* LiMoO3 [Cc]: r2SCAN+U calculated density 4.90 g/cm^3, signed distance to the hull of all other phases (positive above) 91 meV per atom
* Co2InTeSe2 [I-4m2]: r2SCAN calculated density 5.64 g/cm^3, cohesive energy E_c 3.46 eV atom⁻¹, total DOS at the Fermi energy 0.185 per eV per atom
* Hf2NbTe2 [I4/mmm]: PBE cell volume per atom 25.3 Å^3/atom
* CsU2Se6 [Immm]: r2SCAN (remark: the magnetic order is undecided) net magnetic moment μ 0.46 Bohr magnetons per atom
* Cs4Al6O11 [R-3m]: r2SCAN net magnetic moment μ 0.00 Bohr magnetons per atom
* NdTcB2O8 [P2_1/c], non-spin-polarized: r2SCAN+rVV10 cell volume per atom 13.8 Å^3/atom
* HfCoH3 [Cmcm]: r2SCAN calculated density 10.36 g/cm^3, signed distance to the hull of all other phases (positive above) -79 meV per atom, cohesive energy E_c 4.02 eV atom⁻¹, total DOS at the Fermi energy 0.29 per eV per atom
* λ-MnO2: r2SCANh computed minimum direct energy gap 3.43 eV, calculated density 4.52 g/cm^3 [measured: MnO2 (P42/mnm): band gap 0.26 eV (powder); MnO2 (phase not stated): density 4.83 g/cm³ (293 K)]